[HSE06] AgHgPS4 (No. 7), chlorine-for-sulfur substitution (Cl(S)) (site 1 of 4), site fraction 1/16: calculated widest gap in the density of states around EF = 1.927 eV, calculated ε(lowest unoccupied) − ε(highest occupied) = 0.000 eV [measured: undoped AgHgPS4 (Pc): band gap 2.63 eV (optical band gap)]
[HSE06] CdHg3Te4 (No. 115): calculated widest gap in the density of states around EF = 0.254 eV, calculated ε(lowest unoccupied) − ε(highest occupied) = 0.254 eV
[HSE06] CdP2 (No. 33): calculated widest gap in the density of states around EF = 2.110 eV, calculated ε(lowest unoccupied) − ε(highest occupied) = 2.110 eV [measured: CdP2 (P43212): band gap 2.02 eV (single crystal, 293 K)]
[mBJ] MgAs2O6 (No. 162): calculated widest gap in the density of states around EF = 5.218 eV, calculated ε(lowest unoccupied) − ε(highest occupied) = 5.218 eV
[HSE06] MgZrTiO5 (Cmc21), N substituting for O (site 5 of 5), 10% N: calculated widest gap in the density of states around EF = 2.212 eV, calculated ε(lowest unoccupied) − ε(highest occupied) = 2.212 eV, net spin magnetic moment per cell = 1 Bohr magnetons, largest atomic spin magnetic moment = 0.675 Bohr magnetons
[r2SCAN+D3(BJ)] Rb3KAu2Sb2 (Pm), neutral Rb vacancy (site 3 of 3), 32-atom cell: calculated widest gap in the density of states around EF = 1.248 eV, calculated ε(lowest unoccupied) − ε(highest occupied) = 0.000 eV
[B3PW91] BeHg6Te7 (No. 146), neutral beryllium self-interstitial (Be(i)), 28-atom simulation cell (remark: doubtful): calculated widest gap in the density of states around EF = 0.798 eV, calculated ε(lowest unoccupied) − ε(highest occupied) = 0.798 eV
[PBEsol] Na2HSI (No. 11), neutral sodium vacancy defect (Vac(Na)) (7-fold site), 40-atom simulation cell: calculated widest gap in the density of states around EF = 3.471 eV, calculated ε(lowest unoccupied) − ε(highest occupied) = 0.000 eV
[DD-r2SCANH] Li3RhH4 (No. 63), neutral hydrogen vacancy defect (Vac(H)) (site 2 of 2), 48-atom simulation cell: calculated widest gap in the density of states around EF = 0.794 eV, calculated ε(lowest unoccupied) − ε(highest occupied) = 0.794 eV, net spin magnetic moment per cell = 1 Bohr magnetons
[HSE06] MgTl2MnF6 (No. 225), oxygen-for-fluorine substitution (O(F)), site fraction 1/18 (remark: doubtful): calculated widest gap in the density of states around EF = 2.675 eV
[HSE06] In2Ga2STe5 (No. 8), neutral tellurium vacancy defect (Vac(Te)) (next to 2 In), 30-atom simulation cell: calculated widest gap in the density of states around EF = 0.636 eV, calculated ε(lowest unoccupied) − ε(highest occupied) = 0.636 eV
[M05-2X] K2SrThSe4 (P2/m), neutral O interstitial, 32-atom cell: calculated widest gap in the density of states around EF = 5.289 eV, calculated ε(lowest unoccupied) − ε(highest occupied) = 5.289 eV
[PBEsol] Na2AuSb (No. 63): calculated widest gap in the density of states around EF = 0.212 eV, calculated ε(lowest unoccupied) − ε(highest occupied) = 0.212 eV
[HSE06] La4NS3Cl3 (No. 186), carbon-for-nitrogen substitution (C(N)), site fraction 1/4: calculated widest gap in the density of states around EF = 2.148 eV, calculated ε(lowest unoccupied) − ε(highest occupied) = 1.069 eV, net spin magnetic moment per cell = 1 Bohr magnetons, largest atomic spin magnetic moment = 0.343 Bohr magnetons
[HLE17] Pb2Bi2Se5 (No. 164), indium-for-lead substitution (In(Pb)), site fraction 1/8: calculated widest gap in the density of states around EF = 0.593 eV, calculated ε(lowest unoccupied) − ε(highest occupied) = 0.102 eV
[HSE06+D3(BJ)] Mo4S5SeTe2 (Pm), Cl substituting for Te (site 2 of 2), 1 in 4: calculated widest gap in the density of states around EF = 0.512 eV, calculated ε(lowest unoccupied) − ε(highest occupied) = 0.000 eV